Simulation summary

Li2SrGeS4 (I-42m, No. 121) ((001) biaxial strain, ε = +1.6%) was studied in GLLB-SC, where its calculated band-gap energy equals 3.71 eV. Measurements on unstrained Li2SrGeS4 (I-42m) find a band gap of 3.75 eV (powder, optical absorption edge).